Calculations on platinum with r2SCAN yield a near-Fermi-level density of states (DOS, window half-width ≈ 0.2 eV) of 1.788 states/eV per atom, a ⟨vF⟩ of 4.192 10⁵ m/s, a polycrystalline shear modulus in the Voigt-Reuss-Hill approximation of 58.11 GPa, a Hill Young's modulus EH of 162.4 GPa, an elastic stiffness coefficient c11 of 321.7 GPa and an elastic stiffness coefficient c12 of 236.9 GPa. Measurements on it find a shear modulus of 59.7 GPa, a Young's modulus of 170 GPa (fcc, 293 K), a C11 of 346 GPa (single crystal) and a C12 of 245.8 GPa (single crystal, 300 K, inelastic X-ray scattering).

With LAK, we obtain for InAgAuCu (space group F-43m) a near-Fermi-level density of states (DOS, window half-width ≈ 0.2 eV) of 0.248 states/eV per atom and a ⟨vF⟩ of 14.12 10⁵ m/s.

With r2SCAN, we obtain for Al3MgSr2 (space group Cm) a near-Fermi-level density of states (DOS, window half-width ≈ 0.2 eV) of 0.424 states/eV per atom.

Calculations on Ru4Cu3Ag2 (space group Imm2) (at 8 GPa) with TASK yield a near-Fermi-level density of states (DOS, window half-width ≈ 0.2 eV) of 0.818 states/eV per atom.

With LDA, we obtain for AuCrZr2 (space group P4/mmm) (at the lattice parameters of Zr2MoAu) a near-Fermi-level density of states (DOS, window half-width ≈ 0.2 eV) of 1.026 states/eV per atom and a ⟨vF⟩ of 3.075 10⁵ m/s.

Calculations on Ga4Pd2Sc (space group R-3m) (uniaxial strain ∥ [11-20]: -1%) with HSE12s yield a near-Fermi-level density of states (DOS, window half-width ≈ 0.2 eV) of 0.292 states/eV per atom, a strain energy Es of 0.533 meV atom⁻¹ and a σ (uniaxial, tension positive) of -1.059 GPa.

Calculations on Re5Fe (space group Cmmm) (on the lattice of Mn5Fe) with HSE06 yield a near-Fermi-level density of states (DOS, window half-width ≈ 0.2 eV) of 0.648 states/eV per atom.

Calculations on Co3Ir3W2 (space group Pm) with PBEsol yield a near-Fermi-level density of states (DOS, window half-width ≈ 0.2 eV) of 0.751 states/eV per atom, a spin polarization near EF of 5.88 % and a maximum spin magnetic moment on a single atom of 0.541 μB.

Calculations on Al6NiRh3 (space group Amm2) (P = 12 GPa) with BEEF-vdW yield a near-Fermi-level density of states (DOS, window half-width ≈ 0.2 eV) of 0.427 states/eV per atom.

Calculations on NbGe (space group Immm) with BLYP yield a near-Fermi-level density of states (DOS, window half-width ≈ 0.2 eV) of 0.325 states/eV per atom and a ⟨vF⟩ of 3.259 10⁵ m/s.

Calculations on Sn8IrNi (space group C222) with LDA (remark: doubtful) yield a near-Fermi-level density of states (DOS, window half-width ≈ 0.2 eV) of 0.384 states/eV per atom.

Calculations on WTiN2 (space group P3m1) with LAK yield a near-Fermi-level density of states (DOS, window half-width ≈ 0.2 eV) of 0.574 states/eV per atom.

Calculations on Ni3VSe4 (space group P-42m) (+2% biaxial strain parallel to (001), zero out-of-plane strain) with MS0 yield a near-Fermi-level density of states (DOS, window half-width ≈ 0.2 eV) of 1.010 states/eV per atom.

With optB88-vdW, we obtain for NbZrSiGe (space group Pmmm) (+1% biaxial strain parallel to (100), zero out-of-plane strain) a near-Fermi-level density of states (DOS, window half-width ≈ 0.2 eV) of 0.580 states/eV per atom and a ⟨vF⟩ of 5.280 10⁵ m/s.

With r2SCAN, we obtain for UCo2Ge2 (space group I4/mmm) (+2.4% biaxial strain in the (001) plane) a near-Fermi-level density of states (DOS, window half-width ≈ 0.2 eV) of 1.156 states/eV per atom, a spin polarization near EF of 47.72 % and a maximum spin magnetic moment on a single atom of 2.250 μB.

Calculations on In4Au2LuY (space group Amm2) (at the lattice parameters of YLuNi2In4) with HSE06 yield a near-Fermi-level density of states (DOS, window half-width ≈ 0.2 eV) of 0.291 states/eV per atom.

With PBEsol+SOC, we obtain for NbHfGe2 (space group P-6m2) (P = 5 GPa) a near-Fermi-level density of states (DOS, window half-width ≈ 0.2 eV) of 0.519 states/eV per atom.

Calculations on PtRhV4 (space group F-43m) with LDA yield a near-Fermi-level density of states (DOS, window half-width ≈ 0.2 eV) of 0.944 states/eV per atom.

Calculations on AlSc2CSn (space group P4/mmm) with PBEsol yield a near-Fermi-level density of states (DOS, window half-width ≈ 0.2 eV) of 0.481 states/eV per atom.

With LDA, we obtain for Mn2La2CSi2 (space group C2/m) a near-Fermi-level density of states (DOS, window half-width ≈ 0.2 eV) of 0.867 states/eV per atom.

With MS-B86bl, we obtain for Zn2Mg2CaSrGe4 (space group C222) (uniaxial strain ∥ [001]: +2%) a near-Fermi-level density of states (DOS, window half-width ≈ 0.2 eV) of 0.290 states/eV per atom.

With r2SCAN+D3(BJ), we obtain for arsenic monoselenide (space group P6_3/mmc) (P = 4.5 GPa) (remark: doubtful) a near-Fermi-level density of states (DOS, window half-width ≈ 0.2 eV) of 0.498 states/eV per atom.

With vdW-DF3-opt2, we obtain for Pt5La2Si2 (space group P4/mmm) (remark: doubtful) a near-Fermi-level density of states (DOS, window half-width ≈ 0.2 eV) of 0.422 states/eV per atom.

Calculations on WAs (space group P4/nmm) with HSE03 yield a near-Fermi-level density of states (DOS, window half-width ≈ 0.2 eV) of 0.387 states/eV per atom and a ⟨vF⟩ of 7.622 10⁵ m/s.

Calculations on Pt6CrNb (space group P4/mmm) with LDA yield a near-Fermi-level density of states (DOS, window half-width ≈ 0.2 eV) of 0.812 states/eV per atom, a spin polarization near EF of 62.95 % and a maximum spin magnetic moment on a single atom of 3.078 μB.

Calculations on Ga4ZnHg3Sr2 (space group P-4m2) with MVS yield a near-Fermi-level density of states (DOS, window half-width ≈ 0.2 eV) of 0.318 states/eV per atom.

Calculations on Cu3Sr2O5 (space group Cmmm) with SOGGA yield a near-Fermi-level density of states (DOS, window half-width ≈ 0.2 eV) of 0.320 states/eV per atom.

Calculations on NiPt4Fe5 (space group P4/mmm) with HSE06 yield a near-Fermi-level density of states (DOS, window half-width ≈ 0.2 eV) of 0.358 states/eV per atom, a spin polarization near EF of -43.37 % and a maximum spin magnetic moment on a single atom of 3.533 μB.

With HSE12s, we obtain for Hf3Sn (space group Cmcm) a near-Fermi-level density of states (DOS, window half-width ≈ 0.2 eV) of 0.603 states/eV per atom.

Calculations on Ta7Ni (space group I4/mmm) (at 4.5 GPa) with PBEsol yield a near-Fermi-level density of states (DOS, window half-width ≈ 0.2 eV) of 0.718 states/eV per atom.

With rMS-RPBEl, we obtain for NiPt2Fe (space group P4/mmm) a near-Fermi-level density of states (DOS, window half-width ≈ 0.2 eV) of 0.659 states/eV per atom, a ⟨vF⟩ of 4.139 10⁵ m/s, a spin polarization near EF of -55.08 % and a maximum spin magnetic moment on a single atom of 3.347 μB.

Calculations on Ca3YPt4 (space group I4/mmm) (+0.75% uniaxial strain along [001]) with HSE06 yield a near-Fermi-level density of states (DOS, window half-width ≈ 0.2 eV) of 0.268 states/eV per atom, a strain energy Es of 0.268 meV atom⁻¹ and a σ (uniaxial, tension positive) of 0.579 GPa.